Calculated properties

crystal & symmetry & theory & calculated least direct gap [eV] & observed \\
\hline
tetragonal LiAlGe$_2$As$_4$ & I$\bar{4}$, no. 82 & HSE06 hybrid DFT & 1.49 & - \\
alpha-TeO$_2$ & P4$_1$2$_1$2, no. 92 & HSE06 hybrid DFT & 4.21 & smallest direct gap = 3.79 eV (alpha-TeO2 (paratellurite), powder, diffuse reflectance spectroscopy) \\